DFT results

[HSE] orthorhombic AgCu2AsS4 (space group Pmn21): calculated least direct gap = 1.55 eV, calculated band gap with spin-orbit coupling = 1.54 eV, density = 4.59 g/cm³, energy above competing phases = -1 meV/atom
[r²SCAN+U] tetragonal Ba3V2O7 (space group I4/mmm): largest atomic moment = 0.76 μB, magnetisation = 0.00 T, lead of parallel spins over the best other order = -51 meV per magnetic atom
[r²SCAN] InTa4Se8 (space group R3m), (11-20) surface: adsorption energy of whole CH4 in r2SCAN = -0.43 eV
[r²SCAN] orthorhombic Pd5Zn21 (space group Fmm2): magnetic moment = 0.0 μB/atom
[HSE] RhSnBr5 (space group P21): calculated band gap = 2.8 eV
[r²SCAN] orthorhombic Fe2CoSn (space group Cmcm) (remark: 61% if the elements aren't told apart): share of the equilibrium shape on its main form of face = 41 %
[HSE06+D3] orthorhombic ordered GaTe0.5Se0.5 (space group Pmma): calculated band gap = 0.9 eV [measured: GaTe0.5Se0.5 (alloy, monoclinic, C2/m): band gap 1.8 eV (nanostructure, photoluminescence)]
[PBE0] Ca18Mg5PtO24 (space group P-1): magnetic moment = 0.0 μB/atom
[r²SCAN] (113) tetragonal MnAl2Ge surface (space group P4/nmm): surface energy = 0.9 J/m2
[r²SCAN] (100) antiperovskite Ni3InN surface: adsorption energy of whole H2 in r2SCAN = -0.33 eV
[an estimate of Ce³⁺'s light (r²SCAN+U ΔSCF and a learned potential's force constants, scaled to measurement)] cubic Cs2NaYH6 (space group Fm-3m): estimated energy of Ce³⁺'s 5d-4f emission = 2.03 eV
[HSE] Hf2GeSiO8 (space group I-4): calculated least direct gap = 6.65 eV, calculated band gap with spin-orbit coupling = 6.43 eV
[HSE06 with spin-orbit coupling where it matters, over all directions] orthorhombic ZnSO4 (space group P212121): electron effective mass = 0.49 m_e
[r²SCAN+rVV10] TiSn6O8 (space group I-4): calculated band gap = 2.1 eV
[r²SCAN] tetragonal CuZn2GaTe4 (space group I-4): formation energy = -0.5 eV/atom
[r²SCAN+rVV10] orthorhombic Cu2ReCl6 (space group Pnn2): largest atomic moment = 1.72 μB, magnetisation = 0.00 T, lead of parallel spins over the best other order = -23.6 meV per magnetic atom